First-principles data

When In2Sc3N5 (indium scandium nitride) (space group No. 166) is calculated with PET-OMAD-S (machine-learned potential), the average volume per atom is 12 Å^3/atom. We ran LDA on tetragonal perovskite PbTiO3 and found that its calculated minimum direct band gap is 2.316 eV. Measurements on HfGeO4 (I41/a) find a volume of 10.34 Å³/atom (diffraction). We ran PBEsol on HfGeO4 (space group No. 12) and found that its average volume per atom is 13 Å^3/atom. We ran PBE on SnPbGe2 (space group Pmn21) (-1% biaxial strain in the (001) plane) and found that its electronic DOS in a window of about ±0.2 eV centered on the Fermi energy is 0.125 states/eV per atom, its strain energy per atom is 1.174 meV per atom and its average in-plane stress (tensile positive) is -0.631 GPa. We ran GW (G0W0 from PBE) on HfZrTiSiO8 (space group No. 119) (-1% equibiaxial strain in (110)) and found that its calculated band gap is 5.9 eV. We ran PBE on Pb5S4Se (space group No. 12) and found that its calculated band gap is 0.5 eV. We ran PBE on BeZnS2 (beryllium zinc sulfide) (space group No. 156) and found that its calculated band gap is 3.1 eV. We ran rev-vdW-DF2 on cubic RuO4 (at 1 GPa) and found that its CBM effective mass is 2.18 m₀. We ran SCAN on TiVO4 (titanium vanadium oxide) (space group No. 31) and found that its electronic DOS in a window of about ±0.4 eV centered on the Fermi energy is 0.267 states/eV per atom, its spin polarization near E_F is 99.83 % and its maximum atom-resolved spin moment is 1.100 μ_B. We ran PBEsol on WAl2B2 (space group Imm2) and found that its ρ is 6.929 g/cm^3, its average nearest-neighbour interatomic distance is 2.032 angstrom, its lattice parameter a is 3.184 angstrom, its length of lattice vector b is 7.117 angstrom, its c is 5.487 angstrom and its average nearest-neighbor distance at the 4-coordinate W site is 2.292 angstrom. When the Pt-Bi compound Pt2Bi (space group No. 129) is calculated with PBE, the average volume per atom is 20 Å^3/atom. We ran PBE+SOC on HgSO4 (space group No. 216) (at 6 GPa) and found that its CBM effective mass is 0.51 m₀. When Sr3Si2As4 (space group C2/c) is calculated with LDA, the CBM effective mass is 0.41 m₀. We ran PBE+D3(BJ) on Hf2ZrSe6 (hafnium zirconium selenide) (space group No. 164) (+1.6% equibiaxial strain in (0001)) and found that its average volume per atom is 25 Å^3/atom. When unstrained ZnSe (P63mc) is measured, the volume is 22.39 Å³/atom (diffraction). We ran Stillinger-Weber (force field) on 2H-ZnSe (-0.75% equibiaxial strain in (0001)) and found that its average volume per atom is 23 Å^3/atom. When the Ta-W-Nb compound TaWNb (space group No. 38) is calculated with MACE-MPA-0 (machine-learned potential), the formation energy is -0.1 eV per atom. When NaLiCl2 (space group P4/mmm) is calculated with PBEsol, the average volume per atom is 19 Å^3/atom. When LuAlO3 (lutetium aluminum oxide) (space group No. 140) (using the ScAlO3 cell parameters) is calculated with SCAN, the calculated band gap is 4.7 eV. When MoP2 (space group Cmc21) is calculated with r²SCAN, the longest center-to-vertex distance in the Mo coordination polyhedron is 2.510 angstrom. We ran PBE0@PBE on cubic SrZrO3 (space group No. 221) (at 7.5 GPa) and found that its calculated minimum direct band gap is 6.292 eV. We ran HSE06@PBE on Sn2GeSiO8 (space group No. 35) and found that its calculated minimum direct band gap is 3.314 eV. As measured, ZrNi (Cmcm) at ambient pressure has a volume of 16.65 Å³/atom (diffraction). We ran PET-OMat-S (machine-learned potential) on B33 ZrNi (space group Cmcm) (at 15 GPa) and found that its average volume per atom is 15 Å^3/atom. As measured, Li2Te (Fm-3m) has a volume of 22.93 Å³/atom (diffraction). We ran rSCAN on antifluorite Li2Te and found that its average volume per atom is 23 Å^3/atom. We ran PBE on BaSrRuTiO6 (space group No. 131) and found that its ρ is 6.194 g/cm^3, its average nearest-neighbour interatomic distance is 2.139 angstrom, its lattice parameter a is 5.665 angstrom and its c is 7.850 angstrom.